## NiAuSnBi (P3m1, #156)
optPBE-vdW results
remark: doubtful: it includes the strain energy of another functional's geometry
formation energy from the elements: -0.1 eV/atom

## TiNbCo₄Al₂ (P4̄m2, #115), point defect Al_Ti⁰, 32-atom supercell
r²SCAN results
DOS within ~0.4 eV of EF: 0.723 states/eV per atom

## Ti₆AuAs₂ (P31m, #157), point defect V_As⁰, 27-atom supercell
PBEsol results
DOS within ~0.4 eV of EF: 1.013 states/eV per atom

## Ga₃S₄ (I4₁/amd, #141), point defect Hᵢ⁰, 28-atom supercell
r²SCAN results
DOS within ~0.4 eV of EF: 0.220 states/eV per atom

## KBiSSe (R3m, #160), point defect V_S⁰, 28-atom supercell
HSE06 results
calculated largest energy gap near the Fermi level: 1.302 eV
calculated energy gap between occupied and unoccupied states: 1.302 eV

## In₂GaAl₃N₆ (R3, #146), point defect V_In⁰ (site 1 of 2), 48-atom host supercell, chemical potentials taken from the elemental phases
HSE06 results
remark: doubtful: it includes the strain energy of another functional's geometry
formation energy: 6.2 eV

## BaMgCu (P4/nmm, #129)
HLE17 results
DOS within ~0.4 eV of EF: 0.772 states/eV per atom

## Ca₂LaTaO₆ (C2/m, #12)
HSE06 results
calculated smallest valence-to-conduction band gap at the same k-point: 5.171 eV

## orthorhombic silver indium sulfide, (100)-oriented surface, thickness t = 7.0 Å
vdW-DF2 results
remark: doubtful: it includes the strain energy of another functional's geometry
specific surface energy: 0.4 J/m2

## Cd5SSeTe3 (Cm), (010) surface, 8.9 Å film
HISS results
remark: doubtful: it includes the strain energy of another functional's geometry
specific surface energy: 0.3 J/m2

## Y₄IrIn (F4̄3m, #216)
r²SCAN results
formation energy from the elements: -0.7 eV/atom

## Zr₃Nb₂N₅ (C2/m, #12)
HSE06 results
DOS within ~0.2 eV of EF: 0.252 states/eV per atom

## YSO (Cmce, #64), (110)-oriented surface, thickness t = 10.2 Å
HISS+SOC results
calculated band gap Eg: 3.2 eV

## CsLi2H6N3 (Cmcm), Ge substituting for N (5-fold site), 1 in 12
HSE03 results
calculated largest energy gap near the Fermi level: 1.680 eV
calculated energy gap between occupied and unoccupied states: 1.680 eV
net spin magnetization integrated over the cell: 1 μ_B
largest on-site spin moment: 0.339 μ_B

## BaSrH₂Br₄ (Pm, #6)
RPA@r2SCAN results
enthalpy of mixing ΔH_mix from the Pm end members BaHBr₂ and SrHBr₂: -1.673 meV/atom

## Nb6Mo5Ru (Immm)
MS-PBEl results
DOS within ~0.4 eV of EF: 0.592 states/eV per atom

## TaIr₂Ga (I4/mmm, #139), (100)-oriented surface, thickness t = 8.0 Å
LDA results
remark: doubtful
DOS within ~0.2 eV of EF: 0.647 states/eV per atom

## Mg2RuGa3 (R-3m), neutral Ga-on-Ru antisite, 24-atom cell
r²SCAN results
DOS within ~0.4 eV of EF: 0.311 states/eV per atom

## Ta₂Mn₃Ni (R3̄m, #166)
HSE12 results
calculated band gap Eg: 0.0 eV

## IrAl₂O₆ (P4₂/mnm, #136), point defect Zn_Al, 1 in every 8 substituted
r2SCAN+SOC results
DOS within ~0.4 eV of EF: 0.371 states/eV per atom

## NiCu3, (001) film, about 13 Å thick ({10-10} on the underlying hexagonal axes)
HSEsol results
work function Φ: 4.7 eV

## Ta8W (I4/mmm)
BLYP results
DOS within ~0.4 eV of EF: 1.210 states/eV per atom

## Mg₄Pd₆BiSb (C2/m, #12)
MACE-MPA-0 (machine-learned potential) results
isotropic shear modulus μ (Hill approximation): 27.00 GPa
polycrystalline Young's modulus (Hill): 73.61 GPa
max. Γ phonon freq. (computed cell): 241.0 cm-1
enthalpy of mixing ΔH_mix from the P3̄m1 end members Mg₂Pd₃Sb and Mg₂Pd₃Bi: 1.076 meV/atom
ν_VRH: 0.363
longitudinal sound velocity vl (polycrystalline): 3.844 km/s

## Mo2Se3Te (C2/m)
HSE06+D3 results
calculated smallest valence-to-conduction band gap at the same k-point: 1.624 eV
lab value: Mo2Se3Te (alloy, P63/mmc): optical gap 1.42 eV (1 layer, photoluminescence peak)

## cuprous oxide (Cmcm, #63), (100)-oriented surface, thickness t = 7.4 Å
vdW-DF3-opt2 results
calculated smallest valence-to-conduction band gap at the same k-point: 1.029 eV
lab value: bulk Cu2O (cuprite, Pn-3m): band gap 2.17 eV

## Ca₂TiIr₃ (P6₃/mmc, #194), point defect Ta_Ti, 1 in every 6 substituted
PBEsol results
cell length a: 5.561 Å
cell length c: 7.977 Å
average bond length at the dopant site (6 nearest neighbors): 2.605 Å
relative variation of the volume per atom: 0.520 %

## SrNi3Ge2 (P63/mmc), (10-10) surface, 10.4 Å film
PBEsol results
specific surface energy: 1.7 J/m2

## Pb₃S₂I₂ (C2/m, #12)
r2SCAN+SOC results
calculated smallest valence-to-conduction band gap at the same k-point: 1.218 eV

## SrPt₂As₂ (P2₁/c, #14), (010)-oriented surface, thickness t = 8.9 Å
mBEEF results
remark: doubtful: it includes the strain energy of another functional's geometry
specific surface energy: 0.6 J/m2

## Sn₂GeS₃Se₃ (P3m1, #156), point defect Snᵢ⁰, 36-atom host supercell, chemical potentials taken from the elemental phases
r2SCAN+D3(BJ)-ATM+SOC results
remark: doubtful: it includes the strain energy of another functional's geometry
formation energy: -0.1 eV

## Sc₂MnRh₃ (Cmmm, #65), (010)-oriented surface, thickness t = 19.7 Å
HSE06 results
magnetization M: 0.8 μB per atom

## LiFeSi₂O₆ (C2/c, #15), (001)-oriented surface, thickness t = 9.9 Å
r2SCAN+rVV10 results
remark: not the ground state
magnetization M: 0.5 μB per atom